Q: What does DFT-r2SCAN give for dicobalt boride (No. 140)?
A: The shear modulus is 132.9 GPa and the Young's modulus is 344 GPa.

Task: estimate the DFT-r2SCAN result for KLi2As (No. 59).
Answer: density 2.28 g/cm³, energy above competing phases -11 meV/atom and cohesive energy 2.44 eV/atom

Q: What does DFT-r2SCAN give for KMgAlF6 (No. 129)?
A: The volume is 12.5 Å³ per atom.

Task: estimate the DFT-HSE06 result for lutetium hydride oxide (No. 131).
Answer: calculated least direct gap 4.53 eV

Q: What does G₀W₀@r2SCAN give for AgVCl6 (No. 148)?
A: The calculated excess of the least direct gap over the band gap by G0W0, before the exciton is 0.02 eV.

Q: What does r2SCANh give for La2NCl3 (Ibam)?
A: The calculated least direct gap is 4.47 eV, the density is 4.47 g/cm³ and the energy above competing phases is -87 meV/atom.

Task: estimate the DFT-PBE result for CrNb3Se6 (No. 182).
Answer: largest atomic moment 2.83 μB, magnetisation 0.17 T, size of the spin polarisation at Fermi level 90 % and lead of parallel spins over the best other order 22 meV per magnetic atom

Q: What does DFT-PBE give for KCoO2 (P4/nmm)?
A: The volume is 14.7 Å³ per atom.
As measured, it has a volume of 14.36 Å³/atom (diffraction).

Q: What does DFT-r2SCAN give for Li3AuS2 (No. 72)?
A: The net magnetic moment is 0.00 μB per atom.

Q: What does r2SCAN+U give for BaCrTeO6 (C2)?
A: The volume is 14.8 Å³ per atom.

Q: What does r2SCAN+U, with Eu²⁺ and U = 5 eV give for Eu2HfO4 (Cmce)?
A: The position of the lowest empty 4f level by r2SCAN+U is 12.8 eV and the position of the highest filled 4f level by r2SCAN+U is 2.2 eV.

Q: What does DFT-r2SCAN give for LiMgNiSn (No. 216)?
A: The calculated band gap is 0.00 eV.

Task: estimate the DFT (LDA) result for Ba3SrCuO5 (No. 63) (compare: mixture).
Answer: volume in LDA 17.53 Å³ per atom, formation energy in LDA -2.496 eV per atom and largest moment on an atom in LDA 0.00 μB

Task: estimate the evGW0 result for tripotassium arsenide (No. 194).
Answer: calculated band gap 1.10 eV

Task: estimate the DD-r2SCANH with spin-orbit coupling result for CuBeP (F-43m).
Answer: calculated band gap 1.21 eV

Q: What does DFT-PBE give for CaCu2 (No. 74)?
A: The calculated band gap is 0.00 eV.

Task: estimate the r2SCAN+U+rVV10 result for RbTiCl3 (C2/c).
Answer: formation energy -2.08 eV per atom
In the lab, RbTiCl3 (phase not stated) shows a formation enthalpy of -246.6 kcal/mol.

Q: What does DFT-PBE give for TmRhSn (No. 189)?
A: The formation energy is -0.89 eV per atom.

Q: What does DFT-r2SCAN give for FeRhF6 (R-3)?
A: The largest atomic moment is 3.97 μB, the magnetisation is 0.60 T and the lead of parallel spins over the best other order is 2 meV per magnetic atom.

Q: What does DFT-r2SCAN give for GdPt2Cd5 (No. 59)?
A: The calculated band gap is 0.00 eV.

Q: What does DFT-r2SCAN give for KNbO2 (No. 166)?
A: The net magnetic moment is 0.00 μB per atom.

Q: What does DFT-HSE06 give for SiHF3 (R3m)?
A: The calculated band gap is 10.44 eV.

Q: What does DFT-r2SCAN give for NiAs-type aluminum monophosphide (No. 194)?
A: The net magnetic moment is 0.00 μB per atom.

Q: What does r2SCAN+rVV10 give for Cs2CoMnF6 (No. 139)?
A: The volume is 15.3 Å³ per atom.

Q: What does r2SCANh give for wolframite-type GaTaO4 (P2/c)?
A: The calculated band gap is 5.00 eV.
Experimentally, it has a band gap of 4.61 eV (powder, diffuse reflectance).

Task: estimate the r2SCAN+U result for CoMnF4 (No. 10).
Answer: formation energy -2.63 eV per atom

Q: What does DFT-r2SCAN give for Cs4CoO2F3 (P4/nmm)?
A: The net magnetic moment is 0.00 μB per atom.

Task: estimate the DFT-PBE result for RbMnFeS3 (No. 20) (compare: mixture).
Answer: volume in PBE 24.92 Å³ per atom, formation energy in PBE -0.828 eV per atom and largest moment on an atom in PBE 2.75 μB

Task: estimate the r2SCAN+rVV10 result for Cs2AgSb (No. 63).
Answer: net magnetic moment 0.00 μB per atom

Task: estimate the DFT-r2SCAN result for La2Rh2Te (No. 194).
Answer: net magnetic moment 0.00 μB per atom

Q: What does DFT-r2SCAN give for magnesium wolframate (No. 141)?
A: The density is 5.94 g/cm³, the energy above competing phases is 135 meV/atom and the cohesive energy is 6.03 eV/atom.
In experiments on MgWO4 (P2/c), the density is 6.89 g/cm³.

Task: estimate the r2SCAN+rVV10 result for calcium indium sulfide (No. 166).
Answer: density 3.72 g/cm³, energy above competing phases 52 meV/atom and cohesive energy 4.04 eV/atom
Measurements on CaIn2S4 (spinel, Fd-3m) find a density of 4.198 g/cm³ (X-ray density).